DFT results

LDA predicts that rock-salt InN (+1% uniaxial strain parallel to [111]) (remark: without LO-TO splitting) has a top optical phonon of 284 cm-1. In the lab, InN (F-43m) shows a highest zone-centre phonon of 457 cm⁻¹ (film, Raman scattering).

PET-OMAD-S (machine-learned potential) predicts that As4GaNSb4 (I-4) (fixed In4GaNAs4 cell) has a lowest optical phonon at the zone centre (negative if imaginary) of -30.34 cm⁻¹.

r2SCAN predicts that Mg6S2SeTe3 (P1) has a volume of 28.4 Å³/atom.

rev-vdW-DF2 gives Cs2HIRb2Te (Imm2) a transverse speed of sound in a polycrystal of 1.250 km/s and an elastic Debye temperature of 117.7 K.

MS1 predicts that CNTaZr (P63mc) has an energy of formation of -1.01 eV/atom.

HSE06 gives Mo3TaV4 (P4/mmm) (remark: doubtful: it includes the strain energy of another functional's geometry) an energy of formation of -0.09 eV/atom.

r2SCAN predicts that Ca2O8Pb3 (C2/m) (at 5 GPa) has a volume of 14.6 Å³/atom.

PBEsol predicts that GeNiTi (Pnma) has a lowest optical phonon at the zone centre (negative if imaginary) of 111.6 cm⁻¹.

PBE0+SOC gives tetragonal BaO4W (+3.6% shear deformation between [110] and [001]) a calculated smallest direct gap of 7.203 eV, an energy relative to the unstrained cell of 1.881 meV/atom and a shear stress of 0.986 GPa.

PET-MAD-S 1.6+D3(BJ) (machine-learned potential) predicts that ordered CdS0.25Se0.5Te0.25 (I-42m) has a volume of 28.9 Å³/atom.

vdW-DF2 predicts that LaMg2Zn2 (I4/mmm) (-3% equibiaxial strain in (110), other strain components zero) (remark: doubtful: the differences between the cells may be largely numerical noise or rounding) has a lowest optical phonon at the zone centre (negative if imaginary) of 91.45 cm⁻¹.

r2SCAN gives Cu3TaTi2 (Pmmm) a density of states within about 0.2 eV of the Fermi level of 1.041 states/eV per atom and a resistivity times mean free path, ρλ (mean over directions) of 6.335 10⁻¹⁶ Ω m².